Calculated properties

sulvanite Cu3VS4 [P-43m] by GGA-PBEsol (remark: without LO-TO splitting) → highest zone-center phonon frequency 451 cm⁻¹
C [Fd-3m], +2% biaxial strain in the (001) plane by CHGNet 0.3.0 (machine-learned potential) (remark: without LO-TO splitting) → highest zone-center phonon frequency 1054 cm⁻¹ [expt.: unstrained C (diamond, Fd-3m): highest zone-centre phonon 1332 cm⁻¹ (single crystal, T2g, Raman)]
SnSi<sub>3</sub>Ge<sub>4</sub> [P-4m2, No. 115], [001] axis strained uniaxially by -1.6% by PET-MAD-S 1.6 (machine-learned potential) (remark: without LO-TO splitting) → highest zone-center phonon frequency 397 cm⁻¹
GeTiN<sub>2</sub> [R-3m, No. 166] by MACE-MPA-0 (machine-learned potential) (remark: without LO-TO splitting) → highest zone-center phonon frequency 471 cm⁻¹
Ti<sub>2</sub>TaNi<sub>2</sub>Al<sub>11</sub> [P4mm, No. 99] by PET-OMat-S (machine-learned potential) (remark: without LO-TO splitting) → highest zone-center phonon frequency 363 cm⁻¹
AlCu [Pmmn, No. 59], (010) biaxial strain, ε<sub>∥</sub> = +3.6%, ε<sub>⊥</sub> = 0 by GGA-PBE (remark: without LO-TO splitting) → highest zone-center phonon frequency 289 cm⁻¹
B2 ScRu [Pm-3m], at 12 GPa by TPSS (remark: without LO-TO splitting) → highest zone-center phonon frequency 251 cm⁻¹
BaSrHfTiO6 [Pmm2], -4.5% biaxial strain in the (001) plane, other dimensions held by DFT-LDA (remark: without LO-TO splitting) → highest zone-center phonon frequency 983 cm⁻¹
SrLi<sub>9</sub>Co<sub>2</sub> [P6/mmm, No. 191] by MACE-MPA-0 (machine-learned potential) (remark: without LO-TO splitting) → highest zone-center phonon frequency 336 cm⁻¹
MnGaSe<sub>2</sub>Br [P2/m, No. 10] by PET-OMat-S (machine-learned potential) (remark: not the ground state; without LO-TO splitting) → highest zone-center phonon frequency 230 cm⁻¹
rutile MgF<sub>2</sub>, [100] axis strained uniaxially by -3% by GGA-PBEsol (remark: without LO-TO splitting) → highest zone-center phonon frequency 513 cm⁻¹ [expt.: unstrained MgF2 (P42/mnm): highest zone-centre phonon 515 cm⁻¹ (polarized Raman scattering at room temperature)]
MgZn<sub>3</sub>S<sub>2</sub>Se<sub>2</sub> [P3m1, No. 156] by PET-MAD-S 1.6 (machine-learned potential) (remark: without LO-TO splitting) → highest zone-center phonon frequency 370 cm⁻¹
GaB<sub>2</sub>As<sub>3</sub> [Imm2, No. 44] by r²SCAN (remark: without LO-TO splitting) → highest zone-center phonon frequency 646 cm⁻¹
Sr2HfZrO6 [Fm-3m] by GGA-PBEsol (remark: without LO-TO splitting) → highest zone-center phonon frequency 863 cm⁻¹
w-AlN, [0001] axis strained uniaxially by +0.8% by DFT-LDA (remark: without LO-TO splitting) → highest zone-center phonon frequency 726 cm⁻¹ [expt.: AlN (F-43m): highest zone-centre phonon 646 cm⁻¹ (film, infrared spectroscopic ellipsometry)]
SnSi<sub>4</sub>C<sub>5</sub> [Imm2, No. 44] by MACE-MPA-0 (machine-learned potential) (remark: without LO-TO splitting) → highest zone-center phonon frequency 814 cm⁻¹
wurtzite SiGe, [11-20] axis strained uniaxially by +2.4% by PET-OMAD-S (machine-learned potential) (remark: without LO-TO splitting) → highest zone-center phonon frequency 395 cm⁻¹ [expt.: Si0.5Ge0.5 (diamond-type random alloy, Fd-3m): highest zone-centre phonon 490 cm⁻¹ (film, 300 K, Raman scattering)]
zinc-blende CdTe [F-43m, No. 216], -0.5% equibiaxial strain in (110) by PET-OMAD-S (machine-learned potential) (remark: without LO-TO splitting) → highest zone-center phonon frequency 145 cm⁻¹ [expt.: unstrained CdTe (F-43m): highest zone-centre phonon 141 cm⁻¹ (Raman scattering)]
OsSb2 [Pnnm] by optB88-vdW (remark: without LO-TO splitting) → highest zone-center phonon frequency 219 cm⁻¹
MgSnCSe [R3m], -0.8% uniaxial strain along [11-20] by MACE-MPA-0 (machine-learned potential) (remark: without LO-TO splitting) → highest zone-center phonon frequency 584 cm⁻¹
Co<sub>5</sub>Ni<sub>3</sub>SiGe<sub>3</sub> [P3m1, No. 156] by PET-OMat-S (machine-learned potential) (remark: without LO-TO splitting) → highest zone-center phonon frequency 338 cm⁻¹
HfZrMo<sub>2</sub>Si<sub>2</sub> [Pmc2<sub>1</sub>, No. 26] by PET-OMat-S (machine-learned potential) (remark: without LO-TO splitting) → highest zone-center phonon frequency 392 cm⁻¹
RbYS<sub>2</sub> [R-3m, No. 166], +1% equibiaxial strain in (11-20) by PET-OMAD-S (machine-learned potential) (remark: without LO-TO splitting) → highest zone-center phonon frequency 262 cm⁻¹
SrSO3 [P21/m] by GGA-PBEsol (remark: without LO-TO splitting) → highest zone-center phonon frequency 954 cm⁻¹